PET-OMat-S (machine-learned potential) predicts that Ni$_{12}$FeMn$_{3}$ (space group P4/mmm, tetragonal) has an average volume per atom of 11.2 Å³/atom. SCAN gives Co$_{2}$LaGe$_{2}$ (space group I4/mmm, tetragonal) an average volume per atom of 16.7 Å³/atom. SevenNet-l3i5 (machine-learned potential) predicts that IrRuGe (space group P4/nmm, tetragonal) (remark: doubtful: it relaxed to a cell whose proportions differ from the given one's by over 8%) has an average volume per atom of 14.8 Å³/atom. PBEsol gives lanthanum fluoride (space group P$\bar{3}$m1, trigonal) (under an applied pressure of 12 GPa) an average volume per atom of 15.1 Å³/atom. When LaF3 (P-3c1) at ambient pressure is measured, the volume is 13.69 Å³/atom (diffraction). PBE+U gives Sn$_{4}$CoGd (space group Pmma, orthorhombic) an average volume per atom of 24.3 Å³/atom. PET-MAD-S 1.6 (machine-learned potential) gives SnTiSr$_{2}$O$_{6}$ (space group I4/m, tetragonal) an average volume per atom of 12.6 Å³/atom. Stillinger-Weber (force field) gives Zn2SeTe (space group R3m) an average volume per atom of 25.6 Å³/atom. r2SCAN gives silicon (space group Ia$\bar{3}$, cubic) ((001)-plane biaxial strain: +3%) an average volume per atom of 19.2 Å³/atom. In the lab, unstrained Si (Ia-3) shows a volume of 18.26 Å³/atom (diffraction). r2SCAN gives Ni4CuAl5 (space group P4/m) an average volume per atom of 11.9 Å³/atom. PBEsol predicts that zirconium silicate (space group P$\bar{4}$m2, tetragonal) has an average volume per atom of 10.0 Å³/atom. As measured, ZrSiO4 (I41/amd) has a volume of 10.94 Å³/atom (diffraction). PBE+D3(BJ) predicts that WMoS2Se2 (space group Cm) (+0.75% biaxial strain in the (100) plane) has an average volume per atom of 18.8 Å³/atom. PBEsol gives ZnSiO3 (space group Cm) an average volume per atom of 9.9 Å³/atom. Experimentally, ZnSiO3 (C2/c) has a volume of 11.05 Å³/atom (diffraction). PET-OMAD-S (machine-learned potential) gives Sn$_{2}$Zn$_{3}$Ag$_{3}$ (space group Pmm2, orthorhombic) an average volume per atom of 18.2 Å³/atom. PBE predicts that α-tin (space group Fd$\bar{3}$m, cubic) has an average volume per atom of 36.8 Å³/atom. When it is measured, the volume is 34.19 Å³/atom (diffraction). PBEsol predicts that AgNi$_{2}$Ti (space group Fm$\bar{3}$m, cubic) has an average volume per atom of 13.0 Å³/atom. LDA gives ordered Sn$_{0.5}$Ge$_{0.5}$Se$_{0.5}$Te$_{0.5}$ (space group Pmn2$_{1}$, orthorhombic) an average volume per atom of 25.9 Å³/atom. rev-vdW-DF2 gives PdSeS (space group P21/c) (-2% uniaxial strain along [001]) an average volume per atom of 20.6 Å³/atom. Tersoff (force field) predicts that B3 zinc oxide (+1.5% axial strain in the [111] direction) has an average volume per atom of 11.9 Å³/atom. Experimentally, unstrained ZnO (P63mc) has a volume of 11.90 Å³/atom (293 K, diffraction). PBE predicts that BaAg3Ga4 (space group P4/mmm) has an average volume per atom of 22.9 Å³/atom. RPBE gives beta-silicon nitride an average volume per atom of 10.8 Å³/atom. Measurements on Si3N4 (P63/m) find a volume of 10.39 Å³/atom (200 K, diffraction). GFN1-xTB (tight binding) predicts that ordered Sn$_{0.125}$Si$_{0.375}$Ge$_{0.5}$ (space group P3m1, trigonal) ((11$\bar{2}$0)-plane biaxial strain: +1%) has an average volume per atom of 24.6 Å³/atom. MACE-MPA-0+D3(BJ) (machine-learned potential) predicts that YLuTa2O8 (space group P2) has an average volume per atom of 12.1 Å³/atom. r²SCAN+rVV10 predicts that boron arsenide (space group P6$_{3}$/mmc, hexagonal) has an average volume per atom of 12.4 Å³/atom. In the lab, BAs (F-43m) shows a volume of 13.63 Å³/atom (diffraction). r2SCAN gives WC-type molybdenum phosphide ((10$\bar{1}$0)-plane biaxial strain: -1%) an average volume per atom of 14.3 Å³/atom. In the lab, unstrained MoP (P-6m2) shows a volume of 14.35 Å³/atom (diffraction).